Computed values

| formula | space group | case | theory | remark | result | measured |
|---|---|---|---|---|---|---|
| Ir2PdGa3 | P4/mmm | - | DFT-PBEsol | - | mean atomic volume 14.0 Å3/atom | - |
| CaBePH | P3m1 | - | PET-OMAD-S (machine-learned potential) | - | second-order elastic constant C44 58.00 GPa; Poisson's ratio (Voigt–Reuss–Hill average) 0.195; polycrystalline longitudinal elastic wave velocity vl 7.421 km s⁻¹; polycrystalline transverse sound velocity 4.567 km s⁻¹; Debye temperature (elastic) 636.5 K | - |
| MgCu2In2S5 | Cm | +3% biaxial strain in the (010) plane | PET-OMAD-S+D3(BJ) (machine-learned potential) | - | mean atomic volume 21.1 Å3/atom | - |
| LaIr2P2 | I4/mmm | at 6 GPa | DFT-PBEsol | without LO-TO splitting | highest phonon wavenumber at q = 0 (without LO–TO splitting) 398 cm^-1 | - |
| Au2TeS | Cmc21, no. 36 | - | DFT-PBEsol | - | density of states within about 0.4 eV of the Fermi energy 0.223 states/eV per atom | - |
| Th2NSbO | P3m1, no. 156 | - | DFT-PBEsol | - | bulk modulus B0 123 GPa | - |
| Zr2Al3Ge | Pmm2 | - | MACE-MPA-0 (machine-learned potential) | - | shear modulus (VRH average) 51.21 GPa; aggregate Young's modulus Y (VRH) 134.0 GPa; Poisson's ratio (Voigt–Reuss–Hill average) 0.308; polycrystalline longitudinal elastic wave velocity vl 5.943 km s⁻¹; polycrystalline transverse sound velocity 3.130 km s⁻¹; Debye temperature (elastic) 399.1 K | - |
| Cu2Nb | I4/mmm, no. 139 | on the lattice of NbNi2 | MACE-MPA-0 (machine-learned potential) | without LO-TO splitting | highest phonon wavenumber at q = 0 (without LO–TO splitting) 254 cm^-1 | - |
| VSc3O4Br4 | Fmm2, no. 42 | - | rVV10 | - | bulk modulus B0 41 GPa | - |
| AuRuNb6 | Pm-3, no. 200 | - | DFT-HSE06 | - | mean atomic volume 17.1 Å3/atom | - |
| Ag2Ca3 | Immm, no. 71 | - | DFT-PBEsol | - | lowest Γ-point phonon frequency excluding acoustic modes (imaginary reported as negative) 54.85 cm^-1 | - |
| BiSrBaI | R3m, no. 160 | - | DFT-HSE06 | - | E_form -1.49 eV per atom | - |
| SnO2 | Cc, no. 9 | - | DFT (LDA) | - | E_form -1.40 eV per atom | SnO2 (tetragonal, P42/mnm): formation enthalpy -580.7 kJ/mol (298 K) |
| Au2CaBaP2 | P-3m1, no. 164 | - | DFT-PBEsol | - | bulk modulus B0 72 GPa | - |
| SiS2 | P3221, no. 154 | - | HISS | without LO-TO splitting | highest phonon wavenumber at q = 0 (without LO–TO splitting) 574 cm^-1 | SiS2 (bulk chain structure of edge-sharing tetrahedra, Ibam): highest zone-centre phonon 630 cm⁻¹ (Raman) |
| BeSiN2 | I-42d, no. 122 | - | DFT-PBEsol | - | mean atomic volume 8.7 Å3/atom | BeSiN2 (Pna21): volume 8.36 Å³/atom (diffraction) |
| TiSnO3 | P21/m, no. 11 | on the lattice of PbTiO3 | DFT-PBEsol | - | theoretical VBM–CBM gap 2.03 eV | unstrained TiSnO3 (R-3): band gap 1.82 eV (powder, diffuse reflectance) |
| TaZrAs2 | P-6m2, no. 187 | - | DFT-PBEsol | without LO-TO splitting | highest phonon wavenumber at q = 0 (without LO–TO splitting) 270 cm^-1 | - |
| WTe2 | R3m, no. 160 | +1.5% biaxial strain in the (0001) plane | rev-vdW-DF2 | - | total energy per atom referenced to zero strain 4.793 meV per atom; mean in-plane normal stress in the tension-positive convention 2.104 GPa | - |
| LiSeSbS | Pm, no. 6 | - | PET-OMAD-S (machine-learned potential) | without LO-TO splitting | highest phonon wavenumber at q = 0 (without LO–TO splitting) 334 cm^-1 | - |
| RhAu3 | Pm-3m | - | SCAN+rVV10 | - | mean atomic volume 16.0 Å3/atom | - |
| Sn4Cs4BrCl11 | Pm, no. 6 | - | Hartree-Fock | doubtful: the cell and its end members may not have kept one structure | E_mix (ref. CsSnBr3 and CsSnCl3, both Pnma) -1.091 meV per atom | - |
| SnCaS2 | P4/nmm, no. 129 | started as P21/m | vdW-DF3-opt2 | - | E_form -1.44 eV per atom | - |
| LuZr2N3 | P-3m1 | - | DFT-PBEsol | - | E_form -1.95 eV per atom | - |
| Hf3S4Te2 | C2/m, no. 12 | -1% biaxial strain in the (100) plane | r2SCAN+D3(BJ) | - | mean atomic volume 26.1 Å3/atom | - |
| K2Na2TiTe4 | C222 | -1% biaxial strain in the (100) plane | MACE-MPA-0+D3(BJ) (machine-learned potential) | without LO-TO splitting | highest phonon wavenumber at q = 0 (without LO–TO splitting) 296 cm^-1 | - |
| SnCu2SiO6 | Pmm2, no. 25 | - | v2-sregTM | not the ground state | electron effective mass m* 1.46 m_e | - |
| ScLuAs2O8 | I-4m2, no. 119 | - | MACE-MPA-0 (machine-learned potential) | - | bulk modulus B0 142 GPa | - |
| Zn2CuAu | Pmmn, no. 59 | - | DFT-PBEsol | - | density of states within about 0.4 eV of the Fermi energy 0.284 states/eV per atom | - |
| CuAuSrSi2 | F222, no. 22 | - | vdW-DF-cx | - | density of states within about 0.4 eV of the Fermi energy 0.324 states/eV per atom | - |
| ScInLi2Se3S | P1, no. 1 | - | r2SCAN+SOC | - | directionally averaged hole effective mass (harmonic mean) 1.112 m_e | - |
| VPt2S5Se | P3m1 | - | HSE06+D3(BJ) | - | theoretical VBM–CBM gap 0.00 eV | - |